{"formula": "monoclinic Br1 Cl1 Cu1", "sg": "No. 11", "case": "on the lattice of AgBrCl", "xc": "rVV10", "magnetization M [μB per atom]": 0.29}
{"formula": "cubic F6 Sr1 Te1", "sg": "No. 225", "xc": "DFT-HSE06", "heat of formation [eV/atom]": -2.83}
{"formula": "triclinic scandium telluride (ScTe2)", "sg": "No. 2", "xc": "DFT-r2SCAN", "cell volume per atom [Å3/atom]": 31.1}
{"formula": "orthorhombic chromium nitride (Cr4N)", "sg": "No. 65", "xc": "MACE-MPA-0 (machine-learned potential)", "remark": "without LO-TO splitting", "highest Γ-point phonon frequency [cm-1]": 617}
{"formula": "monoclinic silica", "sg": "No. 14", "xc": "PET-OMat-S+D3(BJ) (machine-learned potential)", "remark": "without LO-TO splitting", "highest Γ-point phonon frequency [cm-1]": 1189, "measured": "SiO2 (rutile (stishovite), P42/mnm): highest zone-centre phonon = 967 cm⁻¹ (Raman scattering)"}
{"formula": "tetragonal cadmium silicon phosphide", "sg": "No. 122", "case": "+1.5% uniaxial strain along [100]", "xc": "r2SCAN+D3(BJ)", "cell volume per atom [Å3/atom]": 21.0}
{"formula": "cubic La-Pt-Ag compound LaPt4Ag", "sg": "No. 216", "xc": "PET-MAD-S 1.6 (machine-learned potential)", "remark": "without LO-TO splitting", "highest Γ-point phonon frequency [cm-1]": 218}
{"formula": "trigonal Cd3 Se2 Te1", "sg": "No. 156", "xc": "PET-OMAD-S (machine-learned potential)", "remark": "without LO-TO splitting", "highest Γ-point phonon frequency [cm-1]": 192}